DFT results

Within HSE06, the Mg-Pt-Zn compound Mg2PtZn3 [R-3m] (remark: without LO-TO splitting) is found to have a highest Γ-point phonon frequency of 289 cm⁻¹. Within r2SCAN, the Nb-W compound NbW2 [Cmme] is found to have a resistivity ρ at 300 K of 7.9 μΩ-cm. Within r2SCAN, Hg4SSeTe2 [P3m1] is found to have a lowest zone-center optical phonon frequency (negative if imaginary) of 14.87 cm⁻¹. strontium tin lead oxide (Sr4SnPbO8) [C2/m] was studied in SG4 (remark: doubtful), where its hole effective mass (harmonic mean over directions) equals 5.737 m_0. Within HSE06, Ag2In2TeSe3 [C2] is found to have a lowest zone-center optical phonon frequency (negative if imaginary) of 30.74 cm⁻¹. Within PBEsol, the In-Cu-Bi compound InCu2Bi [Pmmn] is found to have an elastic Debye temperature θ_D of 222.2 K. Within HSE06, tantalum(II) oxide [R-3m] (at 8 GPa) is found to have a volume of 10.6 Å³ per atom. Experiment gives TaO (Fm-3m) at ambient pressure a volume of 10.50 Å³/atom (diffraction). titanium niobium boride (Ti2NbB2) [P4/mbm] was studied in r2SCAN+SOC, where its density of states N(E) averaged over approximately E_F ± 0.2 eV equals 0.775 states/eV per atom. the Ti-Mo compound TiMo2 [Fmmm] was studied in PBEsol (remark: without LO-TO splitting), where its highest Γ-point phonon frequency equals 244 cm⁻¹. Ag2PbZrS2Se2 [C2] was studied in PET-MAD-S 1.6 (machine-learned potential) (remark: without LO-TO splitting), where its highest Γ-point phonon frequency equals 343 cm⁻¹. Within HSE06, MgRuIrGe [F-43m] is found to have a volume of 13.7 Å³ per atom. vanadium boride (V2B) [I4/mcm] was studied in PBEsol, where its second-order elastic constant C33 equals 458.2 GPa, its second-order elastic constant C44 equals 232.3 GPa, its frequency of the highest optical mode at Γ in the computed cell equals 635.2 cm⁻¹, its isotropic Poisson ratio (VRH) equals 0.187, its longitudinal acoustic velocity (polycrystalline average) equals 9.323 km/s and its transverse elastic wave velocity in the polycrystal equals 5.784 km/s. Within PBEsol, GaAl2NP2 [Imm2] (at 4.5 GPa) is found to have a lowest zone-center optical phonon frequency (negative if imaginary) of 122.2 cm⁻¹, a direction-averaged lattice contribution to the thermal conductivity at 300 K of 30.07 W/(m K) and an orientation-averaged phonon thermal conductivity at 300 K for isotopically pure material of 30.67 W/(m K). the Ti-In-Sn compound Ti6InSn [P-6m2] was studied in r2SCAN, where its resistivity ρ at 300 K equals 93.7 μΩ-cm. Al5Bi2AsSe3 [Pmm2] was studied in r2SCAN, where its computed band gap E_g equals 0.82 eV. Within r2SCAN, Nb4Cu [Fmmm] is found to have a lowest zone-center optical phonon frequency (negative if imaginary) of 71.37 cm⁻¹.